Computed values

AuCuSn2 (space group Pnnm) | PBE | average DOS within approximately ±0.2 eV of the Fermi level: 0.337 states/eV per atom
Si5C3 (space group Pm) | AM05 | average DOS within approximately ±0.2 eV of the Fermi level: 0.134 states/eV per atom
CoNiSi2 (space group Pmm2) | PBE | average DOS within approximately ±0.2 eV of the Fermi level: 0.370 states/eV per atom | mean magnitude of the group velocity on the Fermi surface: 3.928 10⁵ m/s | near-EF spin polarization: -30.11 % | maximum spin magnetic moment on a single atom: 0.351 μB
TiAu (space group Pm-3m), constrained to the TiPt lattice | PBE | average DOS within approximately ±0.2 eV of the Fermi level: 1.336 states/eV per atom | mean magnitude of the group velocity on the Fermi surface: 2.818 10⁵ m/s | near-EF spin polarization: 23.07 % | maximum spin magnetic moment on a single atom: 0.424 μB; vs lab value: unstrained TiAu (orthorhombic Pmma): ordered moment = 0.15 μB (for Ti, neutron diffraction)
CuSiO3 (space group Pmn21), at 2 GPa | revTPSS | average DOS within approximately ±0.2 eV of the Fermi level: 0.314 states/eV per atom
MoN (space group P63/mmc) | vdW-DF2 | average DOS within approximately ±0.2 eV of the Fermi level: 0.458 states/eV per atom
CoCu (space group Pm-3m) | LDA | average DOS within approximately ±0.2 eV of the Fermi level: 0.852 states/eV per atom | mean magnitude of the group velocity on the Fermi surface: 3.174 10⁵ m/s | near-EF spin polarization: -74.47 % | maximum spin magnetic moment on a single atom: 1.368 μB
La2NiZnSb4 (space group P-4m2) | PBE | average DOS within approximately ±0.2 eV of the Fermi level: 0.340 states/eV per atom